## technetium trioxide (TcO3) [#221]
r2SCAN meta-GGA results
volume: 13 Å³ per atom

## indium(III) sulfide (In2S3) [#6], element: In
PET-OMAD, harmonic (on a structure that the potential relaxed and DFT didn't) results
lowest optical phonon at Γ (negative if imaginary) by a learned potential: -40 cm⁻¹
highest phonon at Γ without the LO shift by a learned potential: 357 cm⁻¹
lowest phonon among the waves that double the cell (negative if imaginary) by a learned potential: -43 cm⁻¹
most imaginary phonon (negative, or 0 if there is none) by a learned potential: -43 cm⁻¹
top of the phonon spectrum by a learned potential: 368 cm⁻¹
measured: In2S3 (beta, I41/amd): highest zone-centre phonon = 368 cm⁻¹ (300 K, Raman)

## Na2AuBi [Cmcm], temperature: 600
a constant relaxation time in r2SCAN with spin-orbit coupling results
Seebeck coefficient without doping at 600 K: 6 μV/K

## SnBaS2 [#14]
r2SCAN+rVV10 results
mean electron mass: 0.71 electron masses

## CaAlCH [#129]
r2SCAN meta-GGA results
volume: 13 Å³ per atom

## lanthanum copper oxytelluride (LaCuOTe) [#129]
r2SCAN meta-GGA results
density: 7.02 g/cm³
energy above competing phases: 9 meV/atom
cohesive energy: 5.32 eV/atom

## Mn2SrP2 [#164]
r2SCAN+rVV10 results
density-of-states mass of the electrons: 2.33 mₑ
electron mass in the lightest direction: 0.86 mₑ
electron mass in the heaviest direction: 0.88 mₑ
electrons' distance to the next band at their edge: 1.23 eV
density-of-states mass of the holes: 0.97 mₑ
hole mass in the lightest direction: 0.37 mₑ

## SnTe [R-3m]
r2SCAN meta-GGA results
volume: 36 Å³ per atom
measured: SnTe (Fm-3m): volume = 31.55 Å³/atom (diffraction)

## MnSbSe2I [#12]
r2SCAN+rVV10 results
energy of formation: -0.6 eV per atom

## tantalum oxyphosphate (TaO(PO4)) [#76]
r2SCAN meta-GGA results
static permittivity: 23

## SrRb2Cl4 [#139]
r2SCAN+rVV10 results
energy of formation: -2.5 eV per atom

## Li3SbS4 [Pmn21]
r2SCAN+rVV10 results
density: 2.61 g/cm³
energy above competing phases: -22 meV/atom
cohesive energy: 3.48 eV/atom

## BaCs2O2 [#60]
r2SCAN+rVV10 results
energy of formation: -1.8 eV per atom

## Ba2HfPoO6 [Fm-3m]
HSE06 hybrid DFT results
calculated least direct gap: 4.06 eV
density: 7.97 g/cm³
energy above competing phases: 39 meV/atom

## HfTe [#187], element: Te
r2SCAN+rVV10, harmonic results
root-mean-square displacement of Te along one axis at 298 K by r2SCAN: 0.065 Å

## bismuth uranate (Bi2UO6) [#164], temperature: 300
Boltzmann equation in PET-OMat, on a structure that the potential relaxed and DFT didn't results
mean lattice thermal conductivity at 300 K by the Boltzmann equation in a learned potential: 2.83 W/(m K)
lattice thermal conductivity in its best direction at 300 K by the Boltzmann equation in a learned potential: 2.90 W/(m K)
lattice thermal conductivity in its worst direction at 300 K by the Boltzmann equation in a learned potential: 2.69 W/(m K)
ratio of the best direction's lattice thermal conductivity to the worst's at 300 K by the Boltzmann equation in a learned potential: 1.08
mean lattice thermal conductivity with one isotope of each element at 300 K by the Boltzmann equation in a learned potential: 2.83 W/(m K)
mean width of the phonons, as a share of their frequency, at 300 K by the Boltzmann equation in a learned potential: 6.2 %

## potassium tetrabromoplatinate (K2PtBr4) [#123]
HSE06 hybrid DFT results
calculated least direct gap: 2.85 eV

## rutile (titania)
DFT (PBEsol) results
energy of formation: -3.1 eV per atom
measured: formation enthalpy = -944 kJ/mol (rutile, 298.15 K)

## Mo3Sb4Te2S6 [#187], wavelength: 633, thickness: 10
DFT (PBEsol) results
redness a* less yellowness b*: 0.00

## Pd3Mg2LiSb3 [#44]
r2SCAN meta-GGA results
density: 6.70 g/cm³
energy above competing phases: 14 meV/atom
cohesive energy: 3.41 eV/atom
states at Fermi level: 0.41 per eV per atom

## Zn2Cu2Cs3Te7 [#12]
r2SCAN+rVV10 results
energy of formation: -0.7 eV per atom

## Al2SeS2 [#109]
HSE06+D3 results
calculated least direct gap: 3.82 eV
density: 2.84 g/cm³
energy above competing phases: 65 meV/atom

## ordered AcHg0.5Cd0.5Ga3 [#115]
DFT (PBEsol) results
energy of formation: -0.5 eV per atom

## Al2Li2SiS6 [#9], wavelength: 1064
crystal optics for second-harmonic generation (r2SCAN's bands, shifted to HSE06's gap) results
walk-off of the best phase-matched direction at 1064 nm: 0.1 degrees
birefringence at 1064 nm: 0.058
shortest phase-matched harmonic: 504 nm